* ZrSeTe, sheet, +2% uniaxial strain in its plane, at right angles to a shortest lattice vector: WC (remark: doubtful) vacuum work function 4.89 eV
* BaZr₃O₆ (barium zirconium oxide) in R32, no. 155: DFT (PBEsol) a 5.973 Å, lattice parameter c 13.22 Å, D_calc 6.183 g cm⁻³, nearest-neighbor distance averaged over all atoms 2.116 Å, minimum first-shell distance around O 2.037 Å, maximum distance from O to its first-shell neighbors 2.286 Å
* silicon carbide (SiC) in Imm2, no. 44: DFT (PBEsol) a 2.937 Å, b lattice parameter 2.938 Å, lattice parameter c 24.37 Å, D_calc 3.166 g cm⁻³, nearest-neighbor distance averaged over all atoms 1.810 Å, minimum Si–neighbor distance d_min 1.848 Å; vs observed: SiC (alpha, wurtzite, P63mc): density 3.21 g/cm³ (300 K)
* intermetallic FeCo₂Ni₄Au in Pmm2, no. 25, biaxially strained by -2% in the (100) plane: DFT (PBEsol) N(E) within ~0.2 eV of EF 1.021 states/eV per atom, spin polarization near the Fermi level -67.44 %, largest atomic spin magnetic moment 2.627 Bohr magnetons, total energy per atom referenced to zero strain 8.075 meV/atom, mean in-plane stress (negative in compression) -5.955 GPa
* Cu2Al3 in P-3m1, +0.8% biaxial strain in the (0001) plane: EAM (force field) (remark: without LO-TO splitting) highest-frequency Γ mode without LO–TO splitting 293 cm^-1
* AlB₆Sb₇ in Fmm2, no. 42: PBE+D3(BJ) D_calc 5.061 g cm⁻³, nearest-neighbor distance averaged over all atoms 2.172 Å, a 6.994 Å, b lattice parameter 27.08 Å, lattice parameter c 6.541 Å, mean distance between the Sb site and its first-shell neighbors 2.160 Å
* RbNiCl3 in P63/mmc, +2% uniaxial strain along [0001]: PET-OMat-S+D3(BJ) (machine-learned potential) volume 24.4 Å3/atom; vs observed: unstrained RbNiCl3 (P63/mmc): volume 24.74 Å³/atom (diffraction)
* Al₄TeSe₂S, atomically thin sheet, +1.5% in-plane biaxial strain: HSE06@PBE (remark: doubtful) ionization potential 6.11 eV
* W2Mo2Se7Te in Pm, -0.75% biaxial strain in the (100) plane: HSE06@PBE calculated smallest direct gap 1.613 eV
* intermetallic Cu₂Cd in P6₃/mmc, no. 194, under uniaxial strain of -1% in the [11-20] direction: PET-OMat-S (machine-learned potential) volume 14.8 Å3/atom
* intermetallic YCo₉Al₂ in I4₁/amd, no. 141: DFT (PBE) largest atomic spin magnetic moment 1.300 Bohr magnetons
* ScGa2AlN4 in Cm: MACE-MPA-0 (machine-learned potential) frequency of the highest optical mode at Γ in the computed cell 650.0 cm^-1, total energy with respect to the P4mm-ordered phase -12.09 meV/atom
* WMoS₂Se₂ in P-6m2, no. 187, (0001)-plane biaxial strain: +3%, cell clamped out of plane: PBE+D3(BJ) total energy per atom referenced to zero strain 25.12 meV/atom, mean in-plane stress (negative in compression) 6.976 GPa
* scandium chloride (ScCl₃) in R-3, no. 148: r²SCAN+rVV10 calculated energy gap 4.09 eV
* In₈P₃As₂Sb₃ in Pm, no. 6: TPSS (remark: doubtful: it includes the strain energy of another functional's geometry) formation energy per atom -0.11 eV/atom
* SiHfCN in Cm, no. 8: PET-MAD-S 1.6 (machine-learned potential) formation energy per atom -0.57 eV/atom
* intermetallic ScZrRu₃Ni₃ in P-4m2, no. 115, under uniaxial strain of +1.6% in the [110] direction: LAK N(E) within ~0.2 eV of EF 0.872 states/eV per atom
* RbMgHBr₂ in Pmmm, no. 47: HSE06@PBE calculated smallest direct gap 5.327 eV
* Ge5Si7 in P3m1: Tersoff (force field) elastic stiffness coefficient c44 48.63 GPa
* baddeleyite-type hafnium oxide: DFT (PBEsol) calculated smallest direct gap 3.974 eV; vs observed: smallest direct gap 5.61 eV (monoclinic, powder, 300 K, diffuse reflectance)
* tungsten (W) in Im-3m, no. 229: PBEsol+SOC D(EF) 0.383 states/eV per atom, mean magnitude of the group velocity on the Fermi surface 8.096 10⁵ m/s
* YSc₂Ga₃N₆ (yttrium scandium gallium nitride) in P3m1, no. 156: DFT-LDA electron band mass 0.38 m_0
* BaHgGeSe₄ in Ama2, no. 40, sheared by +5.4% between the [001] and [010] axes: LAK electron band mass 0.48 m_0
* zinc oxide (ZnO) in P4₂/mnm, no. 136: AM05 calculated smallest direct gap 0.754 eV; vs observed: ZnO (P63mc): band gap 3.4 eV (0 K)
* WSSe in P-6m2, no. 187: GFN1-xTB (tight binding) volume 17.8 Å3/atom
* InTe in Fm-3m, at 3 GPa: PBE+D3 (remark: without LO-TO splitting) highest-frequency Γ mode without LO–TO splitting 99 cm^-1
* GeSi₅ in P3m1, no. 156: GW (G₀W₀@LDA) calculated smallest direct gap 1.810 eV
* InGa₄P₃As₂ in R3m, no. 160: DFT (PBEsol) volume 22.1 Å3/atom
* cubic SrHfO3 in Pm-3m, at 4 GPa: GW (G₀W₀@PBE) calculated energy gap 5.55 eV; vs observed: SrHfO3 (cubic perovskite, Pm-3m) at ambient pressure: band gap 6.1 eV
* KBiZr2O6 in P4/mmm: optB88-vdW electron band mass 0.46 m_0
* dicobalt carbide (Co₂C) in Pnnm, no. 58, biaxially strained by +2.4% in the (001) plane: DFT (PBE) N(E) within ~0.2 eV of EF 1.010 states/eV per atom, total energy per atom referenced to zero strain 12.51 meV/atom, mean in-plane stress (negative in compression) 8.662 GPa
* ZnSiO3 in Cm, -2% uniaxial strain along [001]: DFT (PBEsol) (remark: doubtful) hole eff. mass (directional harmonic avg.) 1.424 m_0